First-principles data

Within r²SCAN+rVV10, CoSc2VN4 (P21/c) is found to have a cell volume per atom of 9.7 Å^3/atom.
monoclinic Ti₄CN (#14) was studied in r2SCAN, where its E_f equals -1.11 eV per atom.
triclinic FeScGeSe₅ (#2) was studied in r²SCAN+rVV10, where its computed band gap Eg equals 0.00 eV.
Within PBEsol, Heusler Co₂TaAl is found to have a largest site-resolved magnetic moment of 0.99 Bohr magnetons, a saturation magnetic polarisation Js of 0.45 T, an unsigned degree of spin polarisation at EF of 40 % and a min(E_non-FM) − EFM of 55 meV per magnetic atom. When it is measured, the ordered moment is 0.75 μB (for Co) and the saturation moment per atom is 0.375 μB.
monoclinic iron tungsten chloride (FeWCl₆) (#8) was studied in r²SCAN+U+rVV10, where its cell volume per atom equals 24.6 Å^3/atom.
Within r2SCAN, triclinic indium hafnium oxide (In₂HfO₅) (#1) is found to have an E_f of -2.51 eV per atom.
Within r²SCAN+rVV10, tetragonal CuMgMnPtSe₄ (#129) is found to have a net magnetization of 0.00 μ_B/atom.
The (001) surface of WMoB (P4/mbm) was studied in r2SCAN, where its E_surf equals 3.04 J m⁻².
orthorhombic barium zirconium tungsten nitride (BaZrWN₄) (#33) was studied in r2SCAN, where its theoretical density equals 6.06 g cm⁻³, its ΔE vs. competing phases equals -20 meV/atom and its cohesive energy Ec equals 6.19 eV per atom.
Within PBEsol, orthorhombic lanthanum iron cobalt germanide (La₂Fe₃CoGe₄) (#21) is found to have a shear modulus μ of 70 GPa and a Young's modulus (Y) of 176 GPa.
monoclinic barium aluminum germanide (BaAl₂Ge) (#12) was studied in r2SCAN, where its theoretical density equals 4.27 g cm⁻³, its ΔE vs. competing phases equals 36 meV/atom, its cohesive energy Ec equals 3.70 eV per atom and its total density of states (TDOS) at EF equals 0.31 per eV per atom.
orthorhombic mercury cadmium oxide (HgCdO₂) (#51) was studied in r²SCAN+rVV10, where its theoretical density equals 10.45 g cm⁻³, its ΔE vs. competing phases equals 86 meV/atom, its cohesive energy Ec equals 2.75 eV per atom and its total density of states (TDOS) at EF equals 0.08 per eV per atom.
trigonal lanthanum magnesium nitride (La₂Mg₃N₄) (#164) was studied in r2SCAN, where its cell volume per atom equals 15.5 Å^3/atom.
Ti5Fe3Rh5Sn5 (I-4m2) (double counting: fixed, bands: r2scan, kelvin: 600) was studied in r²SCAN+DMFT at 600 K with a fixed double counting, paramagnetic, where its band gap of the paramagnetic state from DMFT equals 0.0 eV, its maximum persistent local moment μ_loc (one Cartesian component, paramagnetic DMFT) equals 0.75 Bohr magnetons and its highest DMFT-calculated instantaneous local moment along the quantization axis equals 1.77 Bohr magnetons.
The (0001) facet of rhombohedral lithium lanthanum selenide (LiLaSe₂) (#166) was studied in r2SCAN (remark: may be polar), where its E_surf equals 0.86 J m⁻².
Within r²SCAN+U, tetragonal manganese(III) fluoride (MnF₃) (#88) is found to have an E_f of -2.75 eV per atom. As measured, MnF3 (C2/c) has a formation enthalpy of -1071.1 kJ/mol (298 K).